Computed values

Task: estimate the r2SCAN result for Hf2ZrCo3 in P4/mmm (remark: doubtful).
Answer: C44 76.44 GPa, orbital magnetic moment of the most magnetic element 0.045 Bohr magnetons, Voigt-Reuss-Hill Poisson ratio ν_VRH 0.269, polycrystalline longitudinal sound velocity 4.824 km/s, transverse sound velocity v_t of the polycrystalline aggregate 2.711 km/s and Debye temperature from elastic constants 355.5 K

Q: What does r²SCAN+D3(BJ) give for 3R-Nb2CS2 (-0.8% [11-20] uniaxial strain)?
A: The lattice parameter c is 25.51 angstrom, the density ρ is 5.536 g/cc, the nearest-neighbor distance averaged over all atoms is 2.329 angstrom, the minimum distance from Nb to its nearest neighbors is 2.227 angstrom, the longest Nb bond length in the first coordination shell is 2.485 angstrom and the ⟨ε_⊥⟩ is 0.200 %.
Experiment gives unstrained Nb2CS2 (R-3m) a = 3.274, c = 25.465 Å (diffraction).

Q: What does PET-OMat-S (machine-learned potential) give for orthorhombic TaMnIr2 in Pmmm, No. 47 (remark: not the ground state)?
A: The volume per atom is 14.7 Å³/atom.

Task: estimate the HSE06 result for rhombohedral Co3Pd2 in R-3m, No. 166 (spin polarization neglected).
Answer: density of states N(E) averaged over approximately E_F ± 0.4 eV 1.018 states/eV per atom

Q: What does HSE06 give for orthorhombic ordered InGaSn0.5Ge0.5Se3 in Amm2, No. 38?
A: The calculated bandgap energy is 0.00 eV.

Q: What does r²SCAN+rVV10 give for HfTa2SnSe8 in P2/m?
A: The volume per atom is 24.8 Å³/atom.

Task: estimate the r2SCAN result for La2CoLiC in P4/mmm.
Answer: calculated bandgap energy 0.00 eV

Q: What does MGGAC give for tetragonal ordered Hf0.5Zr0.5IrCoPb in P-4m2, No. 115?
A: The density of states N(E) averaged over approximately E_F ± 0.2 eV is 0.096 states/eV per atom, the spin polarisation near the Fermi level is 19.33 % and the largest atomic spin magnetic moment is 1.758 Bohr magnetons.

Task: estimate the LDA result for B19 MoRh (+2.4% [100] uniaxial strain).
Answer: density of states N(E) averaged over approximately E_F ± 0.2 eV 0.784 states/eV per atom and mean carrier speed at the Fermi energy 5.177 10⁵ m/s

Q: What does HSE06 give for Mg5Zn2Se3Te4 in R3m?
A: The calculated minimum direct band gap is 2.287 eV.

Q: What does evGW0@r²SCAN give for InGa3BP5 in R3m (-2.25% biaxial strain in the (11-20) plane, other dimensions held)?
A: The calculated bandgap energy is 0.94 eV.

Task: estimate the r2SCAN result for monoclinic ordered Si0.5Sn0.25Ge0.25 in C2/m, No. 12 (remark: doubtful: a label or description may not fit the structure that was computed).
Answer: formation energy 0.75 eV per atom

Q: What does LDA give for orthorhombic HfVNb2N2 in Amm2, No. 38?
A: The density of states N(E) averaged over approximately E_F ± 0.2 eV is 0.728 states/eV per atom.

Task: estimate the PBEsol result for rhombohedral InTi2C in R-3m, No. 166.
Answer: volume per atom 14.7 Å³/atom

Q: What does Stillinger-Weber (force field) give for trigonal ordered HgSe0.8Te0.2 in P3m1, No. 156 (-0.5% [0001] uniaxial strain)?
A: The volume per atom is 29.1 Å³/atom.

Task: estimate the HSE06 result for PdNiIn4 in P4/mmm (remark: without LO-TO splitting).
Answer: maximum zone-center phonon frequency (no LO-TO splitting) 181 1/cm

Q: What does r2SCAN give for orthorhombic SiCoGe in Pnma, No. 62?
A: The longest Co bond length in the first coordination shell is 2.523 angstrom.

Q: What does HSE06+D3 give for rhombohedral GeCl3 in R-3, No. 148 (under 3 GPa pressure)?
A: The calculated bandgap energy is 4.98 eV.

Task: estimate the PET-MAD-S 1.6 (machine-learned potential) result for orthorhombic ordered Ti4Sn0.5Ge0.5N2O in Imm2, No. 44.
Answer: volume per atom 11.6 Å³/atom

Q: What does r2SCAN give for orthorhombic NiAgCu12Ge2 in Imm2, No. 44 (biaxially strained by -3.6% in the (001) plane, cell otherwise fixed)?
A: The calculated bandgap energy is 0.00 eV.

Task: estimate the HSE06 result for trigonal ordered W0.5Mo0.5Se0.25Te1.75 in P3m1, No. 156.
Answer: electron band mass 0.64 m₀

Q: What does r2SCAN give for monoclinic Pb3Ti2SnO9 in Cm, No. 8 (-3% [001] uniaxial strain)?
A: The unit-cell parameter a is 10.02 angstrom, the unit cell dimension b is 5.679 angstrom, the lattice parameter c is 6.735 angstrom, the density ρ is 8.490 g/cc, the nearest-neighbor distance averaged over all atoms is 2.033 angstrom and the minimum distance from Sn to its nearest neighbors is 2.000 angstrom.

Task: estimate the LDA result for Sr2CoPO6 in Fm-3m.
Answer: volume per atom 10.1 Å³/atom

Q: What does PET-MAD-S 1.6 (machine-learned potential) give for Ga10N8AsP in C222?
A: The Debye temperature from elastic constants is 506.8 K.